Calculated properties

We ran DFT-PBEsol on a (010) film of Ga2Se3 (about 12 Å thick, with S for the outermost Se) and found that its EA is 4.2 eV.
We ran MACE-MPA-0 (machine-learned potential) on CoNiCu [P3m1, trigonal] and found that its lowest optical phonon frequency at Γ (imaginary shown as negative) is 105.2 cm-1.
In experiments on Ba2OI2 (Ibam), a = 7.492, b = 13.909, c = 6.747 Å (re-indexed published powder X-ray pattern, on the paper's own axes). When Ba2OI2 [Ibam] is calculated with DFT-PBE, the unit-cell parameter a is 7.740 Å, the length of lattice vector b is 14.03 Å and the cell parameter along the c axis is 6.841 Å.
Experimentally, AgGaS2 (I-42d) has a band gap of 2.56 eV. We ran HSE06@PBE on tetragonal AgGaS<sub>2</sub> and found that its calculated band gap is 2.2 eV.
In the lab, undoped SiC (2H, P63mc) shows a band gap of 3.3 eV. When indium replacing silicon (In<sub>Si</sub>) in 2H-SiC [P6<sub>3</sub>mc, hexagonal] (substituted fraction x = 1/18) is calculated with mBJ, the calculated maximum bandgap in the neighbourhood of the Fermi energy is 2.850 eV and the calculated E<sub>LUMO</sub> − E<sub>HOMO</sub> is 0.000 eV.
When a (11-20)-oriented surface of Si<sub>2</sub>CGe [P3m1, trigonal] (6.8 Å thick) is calculated with DFT-PBE, the EA is 4.2 eV.
When the (100) surface of rutile CrO2 [P42/mnm] (6.6 Å film) is calculated with DFT-PBEsol, the average nearest-neighbor distance ⟨d<sub>NN</sub>⟩ is 1.818 Å, the film thickness (nucleus to nucleus) is 6.138 Å and the closest atom–atom distance is 1.778 Å.
Experimentally, GeS (Pnma) has an electron affinity of 4.11 eV (photoemission ionisation energy minus band gap). We ran revPBE on a 2D form of orthorhombic GeS (layer count 1) and found that its EA is 3.2 eV.
We ran DFT-PBEsol on a (100)-oriented surface of PtNiGe<sub>2</sub> [Pmn2<sub>1</sub>, orthorhombic] (3.6 Å thick) and found that its DOS near E<sub>F</sub> (about ±0.2 eV) is 0.462 states/eV per atom.
We ran DFT-PBEsol on the (100) surface of RuCuAl4 [I422] (5.9 Å film) and found that its average nearest-neighbor distance ⟨d<sub>NN</sub>⟩ is 2.477 Å, its film thickness (nucleus to nucleus) is 4.651 Å and its closest atom–atom distance is 2.461 Å.
We ran PBE+D3(BJ) on SnPtSSe<sub>3</sub> [P3m1, trigonal] (remark: doubtful: it relaxed to a cell whose proportions differ from the given one's by over 8%) and found that its DOS near E<sub>F</sub> (about ±0.4 eV) is 0.191 states/eV per atom.
We ran DFT (LDA) on Te substituting for I in SbSI [Pnma] (1 in 8) (remark: doubtful: the moment doesn't fit the electron count, so bands are partly filled on this k-mesh) and found that its total spin moment per cell is 0.866 Bohr magnetons and its max. atomic spin moment m<sub>s</sub> is 0.215 Bohr magnetons.
We ran DFT-PBEsol on InCu3O2 [R-3m] and found that its DOS near E<sub>F</sub> (about ±0.4 eV) is 0.110 states/eV per atom.
When Al<sub>3</sub>InGaAs<sub>5</sub> [Pm, monoclinic] is calculated with PET-MAD-S 1.6+D3(BJ) (machine-learned potential), the Hill shear modulus is 36.43 GPa, the E<sub>VRH</sub> is 92.40 GPa, the highest zone-center phonon frequency of the computed cell is 388.0 cm-1 and the mixing energy relative to In<sub>4</sub>GaAs<sub>5</sub> and Al<sub>4</sub>GaAs<sub>5</sub> in the R3m structure is 6.650 meV/atom.
When body-centered cubic Au is calculated with DFT-PBE, the DOS near E<sub>F</sub> (about ±0.4 eV) is 0.239 states/eV per atom.
When a neutral aluminum vacancy (V<sub>Al</sub>) (site 1 of 2) in InGa<sub>2</sub>Al<sub>2</sub>As<sub>5</sub> [Cm, monoclinic] (calculated in a cell of 30 atoms) is calculated with DFT-PBEsol, the mean outward NN displacement Δr around the defect is -0.225 Å and the maximum host-atom displacement Δr<sub>max</sub> is 0.323 Å.
Measurements on CuO (C2/c) find a work function of 5.34 eV (photoemission). We ran BLYP+U on the (101) surface of CuO [P42/mmc] (10.1 Å film) and found that its vacuum work function is 5.5 eV.
When a (100)-oriented surface of Ti<sub>2</sub>VMoN<sub>2</sub> [Imm2, orthorhombic] (4.0 Å thick) is calculated with DFT-r2SCAN, the vacuum work function is 3.5 eV.
When the (11-20) surface of TlNaF2 [R-3m] (3.5 Å film) is calculated with DFT-PBEsol, the ionization energy is 6.0 eV.
We ran DFT (LDA) on a (100)-oriented surface of ZrSiS [P4/nmm, tetragonal] (8.8 Å thick) and found that its surface energy γ is 2.0 J m⁻².
In experiments on IrSe2 (Pnma), the volume is 19.35 Å³/atom (diffraction). When IrSe<sub>2</sub> [C2/m, monoclinic] is calculated with PET-OMat-S (machine-learned potential), the atomic volume is 20 A^3/atom.
We ran DFT-r2SCAN on a (100)-oriented surface of RhNiAs [P4/nmm, tetragonal] (3.6 Å thick) (remark: doubtful: it includes the strain energy of another functional's geometry) and found that its surface energy γ is 1.5 J m⁻².
When Cr substituting for Ni (site 1 of 2) in Ni2HfTiO6 [R3] (1 in 8) is calculated with DFT-PBEsol, the calculated maximum bandgap in the neighbourhood of the Fermi energy is 0.871 eV and the calculated E<sub>LUMO</sub> − E<sub>HOMO</sub> is 0.000 eV.
We ran DFT-PBEsol on a (101) film of CaCo2As2 (about 7 Å thick (on the ordered crystal's own axes), with Si for the outermost As) and found that its average nearest-neighbor distance ⟨d<sub>NN</sub>⟩ is 2.317 Å, its thickness d from the bottommost to the topmost atom is 6.278 Å and its substituent–host nearest-neighbor distance in the film is 2.122 Å.
We ran DFT-PBE on neutral interstitial copper (Cu<sub>i</sub>) in Hf<sub>3</sub>SnO<sub>8</sub> [P-43m, cubic] (calculated in a cell of 24 atoms) and found that its maximum host-atom displacement Δr<sub>max</sub> is 0.293 Å.
When lead replacing aluminum (Pb<sub>Al</sub>) (next to 8 Al and 4 Mg) in MgAl<sub>3</sub> [Cmmm, orthorhombic] (substituted fraction x = 1/24) is calculated with DFT-PBE (remark: doubtful: it includes the strain energy of another functional's geometry), the substitutional energy is 0.8 eV.
We ran DFT-r2SCAN on MgCdSn<sub>2</sub>O<sub>6</sub> [R3, rhombohedral] and found that its hole effective mass (harmonic mean over directions) is 2.211 m₀ and its mixing energy relative to CdSnO<sub>3</sub> and MgSnO<sub>3</sub> in the R-3 structure is 8.748 meV/atom.
We ran PET-OMat-S (machine-learned potential) on a 2D form of 3R-NbS<sub>2</sub> (layer count 1) (remark: doubtful: it includes the strain energy of another functional's geometry) and found that its ΔE<sub>f</sub> is -1.0 eV per atom.
When a (0001)-oriented surface of Re [P6<sub>3</sub>/mmc, hexagonal] (15.7 Å thick) is calculated with WC, the DOS near E<sub>F</sub> (about ±0.2 eV) is 0.637 states/eV per atom.
When Hf<sub>4</sub>TlSn<sub>2</sub> [Cmmm, orthorhombic] is calculated with DFT-PBE (remark: doubtful: it includes the strain energy of another functional's geometry), the mixing energy relative to Hf<sub>4</sub>Tl<sub>3</sub> and Hf<sub>4</sub>Sn<sub>3</sub> in the P6/mmm structure is -4.995 meV/atom.
We ran DFT-PBE on a slab cut parallel to the (001) plane of NiSi (~8 Å thick, outermost Si replaced by Al) and found that its vacuum work function is 4.0 eV.
We ran SCAN on a neutral nitrogen self-interstitial (N<sub>i</sub>) in Ge<sub>3</sub>N<sub>4</sub> [I-43d, cubic] (calculated in a cell of 28 atoms) and found that its total spin moment per cell is 1 Bohr magnetons and its max. atomic spin moment m<sub>s</sub> is 0.370 Bohr magnetons.